First-principles data

With HSE06, we obtain for InAuNi in #216 (remark: without LO-TO splitting) a highest phonon wavenumber at q = 0 (without LO–TO splitting) of 199 cm⁻¹.

With PET-OMat-S (machine-learned potential), we obtain for W2TaZrGe2 in #99 (cell parameters taken from ZrTaV2Ge2) (remark: without LO-TO splitting) a highest phonon wavenumber at q = 0 (without LO–TO splitting) of 290 cm⁻¹.

Calculations on Ga4AlAs3N2 in C2 (at 12 GPa) with HSE06 (remark: without LO-TO splitting) yield a highest phonon wavenumber at q = 0 (without LO–TO splitting) of 689 cm⁻¹.

With r2SCAN, we obtain for hexagonal Co3N (under uniaxial strain of +1.5% in the [0001] direction) (remark: without LO-TO splitting) a highest phonon wavenumber at q = 0 (without LO–TO splitting) of 548 cm⁻¹.

With PET-OMAD-S (machine-learned potential), we obtain for hexagonal ZnSe (remark: without LO-TO splitting) a highest phonon wavenumber at q = 0 (without LO–TO splitting) of 213 cm⁻¹. Measurements on ZnSe (zinc blende, F-43m) find a highest zone-centre phonon of 205 cm⁻¹ (powder, 300 K, Raman scattering).

Calculations on CrTiSi3C5 in #156 with PBEsol (remark: without LO-TO splitting) yield a highest phonon wavenumber at q = 0 (without LO–TO splitting) of 815 cm⁻¹.

With r2SCAN, we obtain for YSeO3F in #11 (under uniaxial strain of -0.75% in the [100] direction) (remark: without LO-TO splitting) a highest phonon wavenumber at q = 0 (without LO–TO splitting) of 866 cm⁻¹.

Calculations on Hg4CdSSe4 in #119 with PBEsol (remark: without LO-TO splitting) yield a highest phonon wavenumber at q = 0 (without LO–TO splitting) of 232 cm⁻¹.

Calculations on YOI in #59 with r2SCAN+D3(BJ) (remark: without LO-TO splitting) yield a highest phonon wavenumber at q = 0 (without LO–TO splitting) of 506 cm⁻¹.

With r2SCAN, we obtain for Au2Nb3 in #139 (under uniaxial strain of +1.5% in the [100] direction) (remark: without LO-TO splitting) a highest phonon wavenumber at q = 0 (without LO–TO splitting) of 246 cm⁻¹.

Calculations on L21 GaNi2Ti with HSE12s (remark: without LO-TO splitting) yield a highest phonon wavenumber at q = 0 (without LO–TO splitting) of 258 cm⁻¹.

Calculations on FeAs2 in #58 with PBEsol (remark: without LO-TO splitting) yield a highest phonon wavenumber at q = 0 (without LO–TO splitting) of 342 cm⁻¹.

With PBEsol, we obtain for LiNbPtCd in F-43m (remark: without LO-TO splitting) a highest phonon wavenumber at q = 0 (without LO–TO splitting) of 391 cm⁻¹.

Calculations on chalcopyrite BeGeAs2 with PBEsol (remark: without LO-TO splitting) yield a highest phonon wavenumber at q = 0 (without LO–TO splitting) of 550 cm⁻¹.

Calculations on Pt2AgGa2 in P-3m1 with PET-OMat-S (machine-learned potential) (remark: without LO-TO splitting) yield a highest phonon wavenumber at q = 0 (without LO–TO splitting) of 193 cm⁻¹.

Calculations on Cd3Mg3S2Se4 in P3m1 with PBEsol (remark: without LO-TO splitting) yield a highest phonon wavenumber at q = 0 (without LO–TO splitting) of 325 cm⁻¹.

With PBEsol, we obtain for ordered Hg0.5Zn0.5Se in #115 (3 GPa) (remark: without LO-TO splitting) a highest phonon wavenumber at q = 0 (without LO–TO splitting) of 226 cm⁻¹.

Calculations on Sc2H2FBr3 in #156 with rVV10 (remark: without LO-TO splitting) yield a highest phonon wavenumber at q = 0 (without LO–TO splitting) of 1200 cm⁻¹.

Calculations on Ag2Rb2SeTe in #187 with PBEsol (remark: without LO-TO splitting) yield a highest phonon wavenumber at q = 0 (without LO–TO splitting) of 165 cm⁻¹.

With PBEsol, we obtain for YNiHgSi2 in I-4m2 (remark: without LO-TO splitting) a highest phonon wavenumber at q = 0 (without LO–TO splitting) of 480 cm⁻¹.

Calculations on PtS2 in #186 with rVV10 (remark: without LO-TO splitting) yield a highest phonon wavenumber at q = 0 (without LO–TO splitting) of 322 cm⁻¹. In experiments on PtS2 (P-3m1), the highest zone-centre phonon is 343 cm⁻¹ (film, Raman).

Calculations on LiAlTe2 in P-3m1 with PBEsol (remark: without LO-TO splitting) yield a highest phonon wavenumber at q = 0 (without LO–TO splitting) of 346 cm⁻¹.

With r2SCAN+D3(BJ), we obtain for AuNO2F6 in #10 (0.5 GPa) (remark: without LO-TO splitting) a highest phonon wavenumber at q = 0 (without LO–TO splitting) of 2444 cm⁻¹.

With MACE-MPA-0 (machine-learned potential), we obtain for InFeMn2 in #123 (remark: doubtful: it relaxed to a cell whose proportions differ from the given one's by over 8%; without LO-TO splitting) a highest phonon wavenumber at q = 0 (without LO–TO splitting) of 212 cm⁻¹.

With PET-OMAD-S (machine-learned potential), we obtain for Mg2BaH6 in #123 (remark: without LO-TO splitting) a highest phonon wavenumber at q = 0 (without LO–TO splitting) of 1749 cm⁻¹.

With r2SCAN, we obtain for BaPbBO3Br in P3 (+2.4% biaxial strain in the (0001) plane, other dimensions held) (remark: without LO-TO splitting) a highest phonon wavenumber at q = 0 (without LO–TO splitting) of 1193 cm⁻¹.

With HSE06, we obtain for Al3NiCoRu in #99 (remark: without LO-TO splitting) a highest phonon wavenumber at q = 0 (without LO–TO splitting) of 416 cm⁻¹.

With AM05, we obtain for ZnRh2Mo in #123 (remark: without LO-TO splitting) a highest phonon wavenumber at q = 0 (without LO–TO splitting) of 251 cm⁻¹.

Calculations on AlNbC in #129 with PBEsol (remark: without LO-TO splitting) yield a highest phonon wavenumber at q = 0 (without LO–TO splitting) of 606 cm⁻¹.

With rVV10, we obtain for OsNO2F6 in #65 (6 GPa) (remark: without LO-TO splitting) a highest phonon wavenumber at q = 0 (without LO–TO splitting) of 2328 cm⁻¹.

Calculations on PbCdN2 in #122 with PBEsol (remark: without LO-TO splitting) yield a highest phonon wavenumber at q = 0 (without LO–TO splitting) of 532 cm⁻¹.

With r2SCAN, we obtain for AlAcF6 in #166 (8 GPa) (remark: without LO-TO splitting) a highest phonon wavenumber at q = 0 (without LO–TO splitting) of 652 cm⁻¹.